DFT results

compound, space group, system, method, cell volume per atom [Å³ per atom], experiment
La3IrCuNiAl3, P-62m, -, PBEsol, 20.2, -
TiIn2AlO6, R3, +2% biaxial strain in the (0001) plane, MACE-MPA-0 (machine-learned potential), 11.4, -
trigonal Pb4Ni, "P3_121, trigonal", -, r2SCAN, 26.0, -
C7H11NO5, P-1, -1% uniaxial strain along [010], SevenNet-l3i5+D3(BJ) (machine-learned potential), 8.4, "unstrained C7H11NO5 (P-1): volume = 9.05 Å³/atom (295 K, diffraction)"